First-principles data

With rSCAN, we obtain for CoRh3Sb4S4 [#146] (remark: doubtful) an electron band mass of 2.29 m_0.
With GGA-PBEsol, we obtain for Cu2ZnSnO4 [#1] (remark: doubtful) a hole effective mass (harmonic mean over directions) of 2.243 m_0.
With GGA-PBEsol, we obtain for BaHfPb2O6 [F-43m] an enthalpy of formation of -2.1 eV atom⁻¹.
With r²SCAN, we obtain for Mg2CdZnO4 [#156] (under biaxial strain of -1.2% in the (0001) plane) (remark: without LO-TO splitting) an ω_max(Γ) of 641 cm^-1.
Calculations on IrAl5 [#123] with DFT-LDA yield a density of states within about 0.2 eV of the Fermi energy of 0.332 states/eV per atom.
With r²SCAN, we obtain for Sc5HfCu4 [#123] an elastic constant C33 of 139.7 GPa, an elastic constant C44 of 48.52 GPa, a Poisson's ratio (Voigt–Reuss–Hill average) of 0.291, a longitudinal wave velocity of the polycrystalline aggregate of 4.983 km/s, a v_t (polycrystal) of 2.703 km/s and a θ_D^el of 341.4 K.
With r²SCAN, we obtain for VZnGa2 [#119] (uniaxial [001] strain of +2.4%) a density of states within about 0.2 eV of the Fermi energy of 0.417 states/eV per atom, an average Fermi velocity of 4.309 10⁵ m/s, an energy relative to the unstrained structure of 5.303 meV/atom and a uniaxial stress (tension positive) of 4.870 GPa.
With GGA-PBEsol, we obtain for Cd2Ga3AlIn2 [#12] an enthalpy of formation of 0.1 eV atom⁻¹.
With r²SCAN, we obtain for TiFe3In2 [P4/mmm] (remark: doubtful) an enthalpy of formation of 0.1 eV atom⁻¹.
With r²SCAN+D3(BJ), we obtain for C6H3I2NSe3 [#2] (uniaxial [010] strain of +3%) a maximum first-shell bond length around iodine of 2.107 Å and an avg. transverse strain ε_T of -0.710 %.
Calculations on Ti3Co4Ag [R-3m] with GGA-PBEsol yield a calculated VBM–CBM gap of 0.0 eV.
Calculations on Mg2Hg2Zn3CuS8 [#6] (keeping the Mg2Hg2Zn3CdS8 lattice) with PBEsol+DMFT yield a largest paramagnetic-state d-shell local moment at long times of 0.071 μB, a largest instantaneous d-electron local moment of 0.418 μB and a quasiparticle mass enhancement of 1.026.
With MS-B86bl, we obtain for C2H4Sb4 [#9] an electron band mass of 0.47 m_0.
With r²SCAN, we obtain for CsNa2Sb [#225] a calculated minimum direct band gap of 1.391 eV.
Calculations on MgZr2ScRu2 [#99] with r²SCAN yield a volume of 19 Å^3/atom.
With r²SCAN, we obtain for LiS8 [#8] a density of states within about 0.2 eV of the Fermi energy of 0.195 states/eV per atom.
With PET-OMAD-S (machine-learned potential), we obtain for ZrPdCuIn [#215] an enthalpy of formation of -0.5 eV atom⁻¹.
Calculations on NiAgCuAl [#47] with OFR2 yield a density of states within about 0.2 eV of the Fermi energy of 0.429 states/eV per atom and an average Fermi velocity of 5.863 10⁵ m/s.
Calculations on AuSnSb [C2] with GGA-PBEsol yield a density of states within about 0.2 eV of the Fermi energy of 0.113 states/eV per atom.
With rVV10, we obtain for C2H7N3O2 [#2] a volume of 8 Å^3/atom. When it is measured, the volume is 7.98 Å³/atom (293 K, diffraction).
Calculations on gray tin (tin) with r²SCAN yield a mass density of 5.573 g/cm³, a mean nearest-neighbour distance of 2.843 Å, a lattice parameter a of 6.565 Å and an average of the 4 shortest interatomic distances from the Sn site of 2.843 Å. Measurements on it find a density of 5.77 g/cm³ (α (gray), 293 K) and a = 6.489 Å (gray, 298 K).
Calculations on WPt6Ti5 [#65] with DFT-LDA yield a density of states within about 0.4 eV of the Fermi energy of 0.839 states/eV per atom.
With r²SCAN, we obtain for Ga2B2P3Sb [#160] (under biaxial strain of +3% in the (0001) plane) a calculated minimum direct band gap of 0.445 eV.
Calculations on BaBiO3 (barium bismuthate) [#221] (external pressure of 1.5 GPa) with GGA-PBEsol (remark: doubtful: the cells may differ in a second way, such as a distortion that only some of them made, so their differences needn't come from the stated change) yield a density of states within about 0.4 eV of the Fermi energy of 0.144 states/eV per atom.